Ba3Mn2O8 [R-3m, no. 166] / DFT-r2SCAN / lattice constant a 5.717 angstrom / c 21.44 angstrom; vs experiment: a = 5.711, c = 21.444 Å (295 K, diffraction)